First-principles data

Formula  Symmetry  System  lab value  Theory  Computed E_gap [eV]
Ag3TaS4  P-43m  -  -  DD-r²SCANH with spin-orbit coupling  3.46
ordered Ge₀.₂₅Si₀.₇₅O₂  P3₂21  start: r²SCAN  -  GW (G0W0@r²SCAN)  8.86
TlZrF5  P21/c  -  -  r2SCAN meta-GGA  5.21
ruarsite (AsRuS)  -  -  optical gap 1.2 eV (arsenopyrite type, 298 K, approximate, diffuse reflectance)  HSE06 hybrid DFT  1.59
rhombohedral BiAlO3  R3c  -  -  HSE06+D3  4.10
Al₂GaN₃  Cm  -  Al2GaN3 (alloy, P63mc): band gap 4.87 eV (film, optical transmittance and reflectance)  r²SCAN+rVV10  3.88
Al₂LaPt₂  I4/mmm  -  -  r2SCAN meta-GGA  0.00
Bi3SbSe6  R3m  -  -  HSE06+D3  0.44